First-principles data

Task: estimate the r²SCAN result for Ga substituting for Pt (next to 8 Al, 1 Cu, 4 Ni and 1 Pt) in Pt2Ni3CuAl6 in Cm (1 in 6).
Answer: a 12.52 Å, unit-cell edge length b 4.166 Å, c-axis length 7.273 Å, mean distance between the dopant and its 14 nearest neighbours 2.755 Å and relative change in volume per atom 0.305 %

Task: estimate the r²SCAN result for Ba2Bi in I4/mmm.
Answer: a 5.314 Å and c-axis length 19.26 Å

Q: What does r²SCAN give for IrCu7 in Fm-3m?
A: The a is 7.249 Å.

Task: estimate the r²SCAN result for Bi substituting for Ni in Mg3NiO4 in Pm-3m (1 in 8).
Answer: a 4.242 Å, mean distance between the dopant and its 6 nearest neighbours 2.257 Å and relative change in volume per atom 3.924 %

Task: estimate the GGA-PBEsol result for the point defect S_Bi (4-fold site) in IrBi3O7 in Cmcm (1 of 12 replaced) (remark: doubtful: the cell's symmetry or starting geometry may have kept it from a lower structure).
Answer: a 7.722 Å, unit-cell edge length b 10.52 Å, c-axis length 7.396 Å, mean distance between the dopant and its 4 nearest neighbours 1.961 Å and relative change in volume per atom -1.736 %

Task: estimate the GGA-PBEsol result for Zr substituting for Hf (site 1 of 3) in Hf5Fe4Al in P4/mmm (1 in 20).
Answer: a 3.119 Å, c-axis length 16.05 Å, mean distance between the dopant and its 8 nearest neighbours 2.701 Å and relative change in volume per atom 0.151 %

Task: estimate the r²SCAN result for the point defect Si_Al (site 6 of 6) in PtNiCu2Al6 in P3m1 (1 of 24 replaced).
Answer: a 4.141 Å, c-axis length 9.868 Å, mean distance between the dopant and its 11 nearest neighbours 2.725 Å and relative change in volume per atom -0.432 %

Q: What does HSE give for Ba2PbB6O12 in R-3?
A: The a is 7.220 Å and the c-axis length is 19.09 Å.

Task: estimate the r²SCAN result for the point defect Ti_Al in Ga3AlP3Sb in Amm2 (1 of 4 replaced).
Answer: a 3.939 Å, unit-cell edge length b 8.026 Å, c-axis length 11.37 Å, mean distance between the dopant and its 4 nearest neighbours 2.510 Å and relative change in volume per atom 0.350 %

Task: estimate the r²SCAN result for Ni4CuAl3 in P4/mmm.
Answer: a 2.862 Å, c-axis length 11.23 Å, density 6.844 g/cc, mean NN distance 2.452 Å and minimum distance between any two atoms 2.433 Å

Q: What does r²SCAN give for Nb2TiVO8 in Imm2?
A: The a is 6.658 Å, the unit-cell edge length b is 6.660 Å and the c-axis length is 6.035 Å.

Q: What does GGA-PBEsol give for Mn2Fe2Co in Fmmm?
A: The a is 2.728 Å, the unit-cell edge length b is 3.940 Å, the c-axis length is 19.88 Å, the density is 8.720 g/cc, the mean NN distance is 2.396 Å and the minimum distance between any two atoms is 2.396 Å.

Q: What does r²SCAN give for the point defect Zn_Mg (site 1 of 2) in Mg2WMoO6 in R3 (1 of 8 replaced)?
A: The a is 5.182 Å, the c-axis length is 14.10 Å, the mean distance between the dopant and its 6 nearest neighbours is 2.206 Å and the relative change in volume per atom is 0.235 %.

Task: estimate the GGA-PBEsol result for the point defect Cl_O in fluorite plutonia (1 of 16 replaced).
Answer: a 5.404 Å, mean distance between the dopant and its 4 nearest neighbours 2.487 Å and relative change in volume per atom 5.104 %

Task: estimate the r²SCAN result for Nb5Ir7 in Pmm2.
Answer: a 2.828 Å, unit-cell edge length b 13.69 Å and c-axis length 4.827 Å

Q: What does r²SCAN give for Ca2RuSi2 in C2/m?
A: The a is 10.90 Å, the unit-cell edge length b is 4.289 Å, the c-axis length is 10.31 Å, the density is 3.797 g/cc, the mean NN distance is 2.636 Å and the lattice angle β of the conventional cell is 120.6 deg.

Q: What does r²SCAN give for the point defect Ga_In (site 3 of 3) in ordered InP0.6As0.4 in C2 (1 of 20 replaced)?
A: The a is 13.32 Å, the unit-cell edge length b is 5.964 Å, the c-axis length is 9.425 Å, the mean distance between the dopant and its 4 nearest neighbours is 2.424 Å and the relative change in volume per atom is -1.169 %.

Q: What does r²SCAN give for pyrite-type SnN2?
A: The a is 5.091 Å, the density is 7.384 g/cc, the mean NN distance is 1.725 Å and the average N nearest-neighbor distance is 1.486 Å.
When it is measured, a = 5.068 Å.

Q: What does r²SCAN give for ordered ZnS0.5Se0.5 in Pmc2_1?
A: The a is 3.902 Å, the unit-cell edge length b is 6.769 Å and the c-axis length is 12.79 Å.

Task: estimate the r²SCAN result for W substituting for Nb in NbPd2 in Immm (11.1% W).
Answer: a 2.821 Å, unit-cell edge length b 3.929 Å, c-axis length 8.386 Å, mean distance between the dopant and its 12 nearest neighbours 2.779 Å and relative change in volume per atom -0.568 %

Q: What does r²SCAN give for RhCo5Ni2 in Pmmn?
A: The a is 4.059 Å, the unit-cell edge length b is 10.10 Å and the c-axis length is 4.334 Å.

Task: estimate the r²SCAN result for TaCo3Al2 in P4/mmm.
Answer: a 2.786 Å, c-axis length 9.363 Å, density 9.411 g/cc, mean NN distance 2.477 Å and average distance between Co and its 8 nearest neighbours 2.516 Å

Task: estimate the r²SCAN result for NaCd2GaO4 in I-42m.
Answer: a 5.215 Å and c-axis length 8.540 Å

Task: estimate the GGA-PBEsol result for the point defect Pb_In in MgIn2Ga9 in P4/mmm (1 of 8 replaced).
Answer: a 4.081 Å, c-axis length 13.94 Å, mean distance between the dopant and its 12 nearest neighbours 3.154 Å and relative change in volume per atom 1.190 %

Task: estimate the r2SCAN+rVV10 result for Ge8SSe6Te in Cm.
Answer: a 22.08 Å, unit-cell edge length b 7.665 Å and c-axis length 9.045 Å

Q: What does r²SCAN give for As substituting for Pb in PtPb2 in I4/mcm (1 in 16)?
A: The a is 6.964 Å, the c-axis length is 5.816 Å, the mean distance between the dopant and its 15 nearest neighbours is 3.371 Å and the relative change in volume per atom is -1.438 %.

Task: estimate the GGA-PBEsol result for Sb substituting for Te in NpAsTe in P4/nmm (25% Sb).
Answer: a 4.071 Å, c-axis length 8.536 Å, mean distance between the dopant and its 5 nearest neighbours 3.077 Å and relative change in volume per atom -1.019 %

Task: estimate the r2SCAN+rVV10 result for the point defect As_Se (next to 3 Pt) in SnPt2S2Se4 in C2/m (1 of 12 replaced).
Answer: a 12.54 Å, unit-cell edge length b 3.740 Å, c-axis length 8.334 Å, mean distance between the dopant and its 3 nearest neighbours 2.490 Å and relative change in volume per atom -3.229 %

Q: What does HSE give for the point defect Sb_S (site 5 of 5) in Sr2B2S5 in P1 (1 of 20 replaced)?
A: The a is 6.047 Å, the unit-cell edge length b is 5.940 Å, the c-axis length is 7.999 Å, the average distance from the dopant site to its nearest neighbor is 2.184 Å and the relative change in volume per atom is 2.993 %.

Q: What does r²SCAN give for the point defect Ag_Mo in WC-type molybdenum monocarbide (1 of 18 replaced)?
A: The a is 2.927 Å, the c-axis length is 2.821 Å, the mean distance between the dopant and its 6 nearest neighbours is 2.345 Å and the relative change in volume per atom is 0.852 %.

Q: What does r²SCAN give for the point defect Ru_Ca in K2NiF4-type calcium orthosilicate (1 of 10 replaced)?
A: The a is 3.566 Å, the c-axis length is 11.68 Å, the mean distance between the dopant and its 9 nearest neighbours is 2.527 Å and the relative change in volume per atom is -0.283 %.

Task: estimate the r²SCAN result for Pb substituting for In in NaAg2InCl6 in R3 (1 in 4).
Answer: a 6.797 Å, c-axis length 18.60 Å, mean distance between the dopant and its 6 nearest neighbours 2.878 Å and relative change in volume per atom 2.106 %